Mn2NiHgAl4 (space group Pmmm, no. 47) | DFT-PBE | net moment: 0.53 μB per atom
Pb6CdZnSe8 (space group P2/m, no. 10), (001) plane strained biaxially by +3% | DFT-PBE | longest distance from Zn to its first shell of neighbours: 2.410 Å | strain normal to the (001) plane: -1.492 %
SnCdO2 (space group Cm, no. 8) | r2SCAN+rVV10 (remark: doubtful: it includes the strain energy of another functional's geometry) | energy of formation: -1.18 eV per atom
Li2CuSb (space group F-43m, no. 216), (001) plane strained biaxially by +2% | WC | lowest optical phonon at the zone centre (negative if imaginary): 131.8 cm⁻¹
InGaSSe (space group R3m, no. 160), -3% [11-20] uniaxial strain | r2SCAN+D3(BJ) | theoretical smallest direct gap: 1.540 eV
titanium(IV) oxide (space group Pnma, no. 62) | GLLB-SC | mean electron mass: 2.53 electron masses [expt.: TiO2 (anatase, I41/amd): electron mass 1 m_e (smallest effective mass, slightly oxygen-deficient)]
TbFe6Ge4 (space group P-6m2) | DFT-PBE | volume: 14.3 Å³ per atom
tetragonal perovskite strontium hafnium oxide, (001) plane strained biaxially by -2.4% | PET-MAD-S 1.6+D3(BJ) (machine-learned potential) | volume: 13.1 Å³ per atom
HfPt6Si6 (space group P6/mmm, no. 191), at p = 10 GPa | PW91 (remark: doubtful) | density of states within about 0.4 eV of the Fermi level: 0.434 states/eV per atom
Ti2SnO6 (space group C2, no. 5), (001) plane strained biaxially by -1% | DFT-PBEsol | theoretical band gap: 3.62 eV
Ir2PdNiGe4 (space group Pm, no. 6) | PET-OMat-S (machine-learned potential) | energy of formation: -0.34 eV per atom
Ga5BAs6 (space group P3m1, no. 156) | PET-OMat-S (machine-learned potential) | volume: 22.1 Å³ per atom
Pb2AlNbO6 (space group P4/mmm, no. 123), (110) plane strained biaxially by +3.6% | DFT-PBE | theoretical band gap: 1.12 eV
elemental tantalum (space group Im-3m, no. 229) | RPBE | volume: 18.6 Å³ per atom [expt.: volume 18.01 Å³/atom (diffraction)]
MnCoF4 (space group Cmmm, no. 65), +1.6% strain along [100], no Poisson relaxation | DFT-PBEsol | net moment: 0.33 μB per atom
bismuth tellurium chloride (space group P63mc, no. 186), (0001) plane strained biaxially by +4.5% | PBE+D3(BJ) | lattice constant a: 4.435 Å | lattice constant c: 11.70 Å | density: 6.199 g/cm³ | mean distance to the nearest neighbour: 3.016 Å | shortest distance from Cl to its first shell of neighbours: 2.996 Å | longest distance from Cl to its first shell of neighbours: 2.996 Å [expt.: unstrained BiTeCl (P63mc): a = 4.241 Å]
Ti3W3Ru7 (space group R3m, no. 160), (0001) plane strained biaxially by +2.4% | PET-OMat-S (machine-learned potential) | volume: 15.6 Å³ per atom
MnFe2Ni (space group P4mm, no. 99) | DFT (LDA) (remark: doubtful) | net moment: 0.65 μB per atom
KLiTa2O6 (space group R3), +3% uniaxial strain along [0001], other dimensions held | SevenNet-l3i5 (machine-learned potential) (remark: doubtful) | energy relative to the unstrained cell: 7.336 meV/atom | uniaxial stress, positive in tension: 6.105 GPa
HfSi2C3 (space group P63mc, no. 186) | DFT-PBEsol | hole mass (harmonic mean over directions): 0.464 m_e
Sn2GeSi (space group P3m1, no. 156) | DFT (LDA) | density of states within about 0.2 eV of the Fermi level: 0.262 states/eV per atom
cubic SrRuO3 (space group Pm-3m) | TPSS | volume: 12.5 Å³ per atom [expt.: SrRuO3 (Pnma): volume 12.08 Å³/atom (diffraction)]
RuCoNiSi6 (space group P3m1, no. 156), at p = 5 GPa | DFT-PBE | lattice constant a: 3.825 Å | lattice constant c: 9.542 Å | density: 5.318 g/cm³ | mean distance to the nearest neighbour: 2.318 Å | shortest distance from Si to its first shell of neighbours: 2.264 Å | longest distance from Si to its first shell of neighbours: 2.916 Å
LaInS3 (space group P3m1, no. 156) | DFT-PBE | lowest optical phonon at the zone centre (negative if imaginary): 11.07 cm⁻¹ | mean electronic relative permittivity: 6.464
orthorhombic perovskite barium metatitanate, (001) plane strained biaxially by +2% | DFT-PBEsol | energy relative to the unstrained cell: 10.06 meV/atom | mean in-plane stress, positive in tension: 6.423 GPa
TiPtSi (space group F-43m), on the lattice of TiNiSi | DFT-PBEsol | shear modulus (Hill average): 88.17 GPa | Young's modulus (Hill average): 244.4 GPa | elastic constant C11: 435.8 GPa | elastic constant C12: 316.8 GPa | elastic constant C44: 114.8 GPa
Mg4ReN4 (space group P-43m, no. 215) | PET-OMat-S (machine-learned potential) | energy of formation: -0.07 eV per atom
W3TeO12 (space group Amm2, no. 38) | DFT-PBE | mean electron mass: 0.52 electron masses
Ti (space group P6/mmm) | DFT-PBE (remark: doubtful: the average over energy may be far from the value at the Fermi level itself, and can even change the other way) | density of states within about 0.2 eV of the Fermi level: 0.968 states/eV per atom
Ca3AsBr3 (space group Pm-3m) | PET-MAD-S 1.6 (machine-learned potential) | bulk modulus: 36 GPa
GeSi3C3Sn (space group P3m1) | GFN1-xTB (tight binding) | bulk modulus: 141 GPa
HfTiN2 (space group P-6m2) | DFT-PBE (remark: doubtful) | mean Fermi velocity: 4.183 10⁵ m/s